Calculated properties

Compound  Space group  Case  Theory  Remark  Result  lab value
orthorhombic lanthanum ferrite  Pnma, no. 62  +0.75% biaxial strain in the (010) plane  PBEsol  -  lattice constant a 5.427 Å; lattice constant b 7.576 Å; lattice constant c 5.488 Å; density 7.146 g/cm³; mean distance to the nearest neighbour 2.034 Å; shortest distance from Fe to its first shell of neighbours 1.922 Å  LaFeO3 (Pnma): a = 5.551, b = 7.854, c = 5.545 Å (powder XRD, on the paper's own axes); unstrained LaFeO3 (orthorhombic, Pnma): density = 6.63 g/cm³
rhombohedral HfZrMo4N6  R3, no. 146  +1.6% biaxial strain in the (0001) plane  PBE  -  density of states within about 0.4 eV of the Fermi level 0.458 states/eV per atom; energy relative to the unstrained cell 9.517 meV/atom; mean in-plane stress, positive in tension 8.759 GPa  -
trigonal Ga2CS  P3m1, no. 156  +3% biaxial strain in the (0001) plane, other dimensions held  PBE  without LO-TO splitting  top optical phonon 605 cm-1  -
wurtzite gallium nitride  -  -  revPBE  -  theoretical band gap 1.76 eV  band gap = 3.5 eV (wurtzite, 300 K)
monoclinic Cd4HfSnO8  P2/m, no. 10  -  PBE  -  theoretical smallest direct gap 0.865 eV  -
orthorhombic GaBAsSb  Pmm2, no. 25  -  PET-MAD-S 1.6 (machine-learned potential)  -  shear modulus (Hill average) 54.31 GPa; Young's modulus (Hill average) 132.3 GPa  -
monoclinic Ta5NbN6  Cm, no. 8  -1% uniaxial strain along [010]  PET-OMat-S (machine-learned potential)  -  volume 11.5 Å³/atom  -
monoclinic In6Ga2Te3Se5  Pm, no. 6  +2% biaxial strain in the (001) plane  PBE+D3(BJ)  -  energy relative to the unstrained cell 4.638 meV/atom; mean in-plane stress, positive in tension 1.254 GPa  -
Mn3Co6Zn2Sb  P-3m1  -  PET-OMat-S (machine-learned potential)  -  lowest optical phonon at the zone centre (negative if imaginary) 90.09 cm⁻¹  -
SnCO4  Cc  -  PBE  -  lowest optical phonon at the zone centre (negative if imaginary) 72.82 cm⁻¹; mean electronic relative permittivity 3.451; long-wavelength refractive index (mean over directions) 1.858  -
Si6O  P-31c  on the lattice of Ge6O  PBE  -  density of states within about 0.4 eV of the Fermi level 0.464 states/eV per atom  -
tetragonal ordered Zn0.5Hg0.5Te  P-4m2, no. 115  +1.5% biaxial strain in the (001) plane  Stillinger-Weber (force field)  -  energy relative to the unstrained cell 2.749 meV/atom; mean in-plane stress, positive in tension 0.938 GPa  -